Computed values

With r2SCAN+rVV10, we obtain for hexagonal Hf2TiMnAl3 (P6mm) (uniaxial strain ∥ [11-20]: +1%) (remark: doubtful) a volume of 17.2 Å³ per atom.

With r2SCAN, we obtain for SrIn2 (P4/nmm) a volume of 31.4 Å³ per atom.

Calculations on ZnCu6Si (P-6m2) with PET-MAD-S 1.6 (machine-learned potential) yield a volume of 11.7 Å³ per atom.

With PBEsol, we obtain for monoclinic VNbW2C2 (Pm) a volume of 12.3 Å³ per atom.

Calculations on trigonal RbMgSbI6 (P312) (under 2 GPa) with r2SCAN yield a volume of 40.4 Å³ per atom.

With mBEEF, we obtain for MgAg2Zn3 (P6/mmm) a volume of 17.2 Å³ per atom.

Calculations on orthorhombic tungsten monophosphide with GAM yield a volume of 13.3 Å³ per atom. Measurements on it find a volume of 14.39 Å³/atom (diffraction).

Calculations on Nb2W4Mo3 (P-3m1) with r2SCAN+SOC yield a volume of 16.2 Å³ per atom.

Calculations on hexagonal ScInS2 (P63/mmc) ((0001)-plane biaxial strain: -4.5%) with N12 yield a volume of 20.0 Å³ per atom.

Calculations on cubic InZnF3 (Pm-3m) with vdW-DF-cx yield a volume of 14.0 Å³ per atom.

With PBEsol, we obtain for trigonal scandium oxysulphide (P-3m1) a volume of 13.3 Å³ per atom. Measurements on Sc2O2S (P63/mmc) find a volume of 13.43 Å³/atom (diffraction).

Calculations on orthorhombic Mo2SnP (Pmn21) with r2SCAN yield a volume of 16.9 Å³ per atom.

With HSE06, we obtain for rhombohedral Ga5N3As2 (R3m) ((10-10)-plane biaxial strain: -1%) a volume of 15.3 Å³ per atom.

Calculations on orthorhombic BaAg2SnS4 (I222) (uniaxial strain ∥ [010]: -2.4%) with r2SCAN yield a volume of 25.2 Å³ per atom. As measured, unstrained BaAg2SnS4 (I222) has a volume of 24.78 Å³/atom (diffraction).

With PBEsol, we obtain for NaSbO2 (C2/c) a volume of 15.2 Å³ per atom.

Calculations on rhombohedral CaHg2Zn2Te5 (R3m) with PET-MAD-S 1.6 (machine-learned potential) yield a volume of 34.1 Å³ per atom.

Calculations on rhombohedral SrCdAsI (R-3m) with rVV10 yield a volume of 33.1 Å³ per atom.

With r2SCAN, we obtain for orthorhombic InAl2NAs2 (Imm2) a volume of 19.7 Å³ per atom.

Calculations on NiAs-type vanadium(II) sulfide with HSE06 yield a volume of 12.9 Å³ per atom. Experiment gives it a volume of 14.21 Å³/atom (diffraction).

Calculations on tetragonal GeSiO4 (I-4) with r2SCAN yield a volume of 15.3 Å³ per atom.

With vdW-DF2, we obtain for Sc6In2O (Fm-3m) a volume of 21.1 Å³ per atom.

With PBEsol, we obtain for tetragonal RuIn3 (P42/mnm) a volume of 22.0 Å³ per atom.

With r2SCAN, we obtain for tetragonal PtRhCuAl (P42/mmc) a volume of 13.3 Å³ per atom.

Calculations on orthorhombic Ba2MgAs2 (Cmc21) with r2SCAN yield a volume of 32.8 Å³ per atom.